Calculated properties

We ran r2SCAN+rVV10 on zirconium diselenide (No. 166) (at 4 GPa) (remark: doubtful: the gap is so narrow that the bands may be crossed or inverted) and found that its calculated bandgap is 0.05 eV. When ZrSe2 (P-3m1) at ambient pressure is measured, the band gap is 1.12 eV (single crystal, optical absorption).
When AsBGaN (No. 187) is calculated with r2SCAN+rVV10, the ΔE_f is 0.05 eV per atom.
When As3B2Ga (No. 44) (constrained to the GaB2P3 lattice) is calculated with PBEsol, the average nearest-neighbour interatomic distance is 2.034 angstrom and the first-shell ⟨d⟩ at the As site is 1.999 angstrom.
We ran PET-OMat-S (machine-learned potential) on CuMgNiSn (No. 216) and found that its G_H is 33.15 GPa, its VRH-averaged elastic modulus E is 89.35 GPa, its elastic constant C11 is 112.5 GPa, its elastic constant C12 is 90.14 GPa, its elastic constant C44 is 65.94 GPa and its VRH Poisson's ratio is 0.347.
When Pt3AuAl8 (Pm-3m) is calculated with HSE06, the bulk modulus B_0 is 132 GPa.
We ran PBEsol on GeINaO6 (No. 149) (-2% (0001) biaxial strain) and found that its ΔE vs. the undeformed cell is 10.07 meV atom⁻¹ and its mean in-plane stress (negative in compression) is -6.476 GPa.
We ran OFR2 on BGa4P4Sb (No. 160) (at 12 GPa) and found that its density of states within about 0.2 eV of the Fermi energy is 0.112 states/eV per atom.
When Au2Si2Y (No. 139) is calculated with r2SCAN+rVV10, the calculated bandgap is 0.00 eV.
We ran MACE-MPA-0 (machine-learned potential) on Ga3Hf2Zr (No. 65) (+2.25% (001) biaxial strain) (remark: without LO-TO splitting) and found that its maximum zone-center phonon frequency (no LO-TO splitting) is 173 cm^-1.
We ran PBEsol on Ca2Pt5AuAl4 (Cmmm) (+0.75% uniaxial strain along [001]) and found that its lattice constant a is 5.545 angstrom, its b-axis lattice constant is 9.657 angstrom, its c is 7.942 angstrom, its D_calc is 10.62 g/cm^3, its average nearest-neighbour interatomic distance is 2.645 angstrom and its smallest first-neighbour distance of gold is 2.603 angstrom.
When As2Ca3P (No. 189) is calculated with PBEsol, the density of states within about 0.4 eV of the Fermi energy is 0.114 states/eV per atom.
We ran PET-OMat-S (machine-learned potential) on Ca2Pd (No. 140) and found that its lowest zone-center optical phonon frequency (negative if imaginary) is 50.84 cm^-1.
When As6In7N (No. 160) is calculated with SevenNet-l3i5 (machine-learned potential), the ΔE_f is -0.10 eV per atom.
When BaPbS2 (Pm) is calculated with r²SCAN, the ΔE_f is -1.57 eV per atom.
We ran HISS on Eu2Au4ZnGaIn2 (C222) and found that its cell volume per atom is 23.1 Å³ per atom.
When Hf2Ta2C3N (Pmmm) is calculated with PET-OMAD-S (machine-learned potential), the ΔE_f is -1.07 eV per atom.
When BaCl4Fr2 (No. 139) is calculated with HSE06, the lowest zone-center optical phonon frequency (negative if imaginary) is -32.11 cm^-1.
We ran PBEsol on platinum digermanide (No. 225) and found that its density of states within about 0.2 eV of the Fermi energy is 0.417 states/eV per atom and its mean Fermi speed is 7.499 10⁵ m/s.
We ran HISS on Cd2HgMgSSe3 (Pm) and found that its directional harmonic mean hole mass ⟨1/m_h*⟩⁻¹ is 0.351 m0 and its alloy formation enthalpy from the Pm parent compounds Cd3MgSSe3 and Hg3MgSSe3 is 2.522 meV atom⁻¹.
When TaMoS3Te (P3m1) is calculated with r2SCAN+D3(BJ), the spin polarization near the Fermi level is -39.74 % and the maximum local spin moment is 0.362 Bohr magnetons.
We ran r²SCAN on HfSe4Sr2 (No. 139) (constrained to the Ba2HfSe4 lattice) and found that its average nearest-neighbour interatomic distance is 2.782 angstrom and its ⟨d_NN⟩ (Sr site, 9-fold coordination) is 3.530 angstrom.
When AlBa2O6Ru (No. 225) (+4.5% [110]/[001] shear strain) is calculated with HSE06 (remark: not the ground state), the calculated bandgap is 1.86 eV.
We ran SevenNet-0 (machine-learned potential) on BiO2Sc2 (No. 139) (remark: without LO-TO splitting) and found that its maximum zone-center phonon frequency (no LO-TO splitting) is 434 cm^-1.
We ran r²SCAN on Ca3Pt6Sc2Y (No. 5) and found that its average distance from Y to its 7 nearest neighbors is 2.979 angstrom and its average distance from Sc to its 7 nearest neighbors is 2.895 angstrom.